When trigonal WAlCO (#156) is calculated with PET-OMAD-S (machine-learned potential) (remark: without LO-TO splitting), the highest optical phonon frequency at Γ is 821 cm^-1.
We ran GGA-PBEsol on TiNbCu2 (Pmmm) and found that its B_0 is 160 GPa.
As measured, NaBr (Fm-3m) has a volume of 26.65 Å³/atom (305 K, diffraction). When rock salt sodium bromide is calculated with r²SCAN+rVV10, the volume per atom is 25.6 Å3/atom.
As measured, V3Si (Pm-3n) has a volume of 13.15 Å³/atom (diffraction). When A15 trivanadium silicide is calculated with GGA-PBEsol, the volume per atom is 12.5 Å3/atom.
When NaNbS2 (P63/mmc) (-1.5% uniaxial strain along [0001]) is calculated with r2SCAN meta-GGA, the electron band mass is 0.58 m0.
As measured, unstrained BeSe (F-43m) has a band gap of 4.2 eV. We ran B3LYP on zinc-blende BeSe (F-43m) (+2.4% uniaxial strain along [110]) and found that its calculated energy gap is 3.97 eV.
We ran r2SCAN meta-GGA on trigonal Al3Cu2 (#164) (ε_biax = -2% in the (0001) plane) and found that its N(E) within ~0.2 eV of E_F is 0.199 states/eV per atom, its strain-induced change in total energy is 11.16 meV atom⁻¹ and its average in-plane normal stress (+ tensile, − compressive) is -6.324 GPa.
We ran PET-OMAD-S (machine-learned potential) on orthorhombic Mo3Nb (#65) and found that its B_0 is 231 GPa.
As measured, unstrained TiN (Fm-3m) has a volume of 9.51 Å³/atom (diffraction). When rock-salt TiN (Fm-3m) (-2% uniaxial strain along [111]) is calculated with RPBE, the volume per atom is 9.7 Å3/atom.
We ran GGA-PBE on C15 Ir2Ca (#227) (lattice fixed to that of YIr2) and found that its N(E) within ~0.2 eV of E_F is 1.010 states/eV per atom.
When orthorhombic GaSc2N3 (#71) is calculated with AM05 (remark: doubtful: it includes the strain energy of another functional's geometry), the ΔH_f is -1.29 eV/atom.
Experimentally, SiC (F-43m) at ambient pressure has a volume of 10.35 Å³/atom (diffraction). When 3C-SiC (F-43m) (at 2 GPa) is calculated with PET-OMAD-S (machine-learned potential), the volume per atom is 10.2 Å3/atom.
Experimentally, unstrained BaTiO3 (tetragonal, P4mm) has a smallest direct gap of 3.05 eV (single crystal, 298 K, from k^2 extrapolation, optical absorption edge). When rhombohedral BTO (ε_biax = +1% in the (0001) plane) is calculated with GW (G0W0@LDA), the calculated smallest valence-to-conduction band gap at the same k-point is 4.452 eV.
When ZrSiSe (P4/nmm) is measured, c = 8.365 Å (tetragonal). We ran GGA-PBEsol on tetragonal zirconium silicon selenide (#129) (remark: doubtful) and found that its mean nearest-neighbour distance is 2.671 Å and its c-axis length is 8.405 Å.
When antifluorite lithium telluride is calculated with LDA+SOC, the electron band mass is 0.34 m0.
When tetragonal ordered Si0.5Ge0.25Sn0.25 (#115) (ε_biax = -0.5% in the (001) plane) is calculated with GGA-PBEsol, the B_0 is 72 GPa.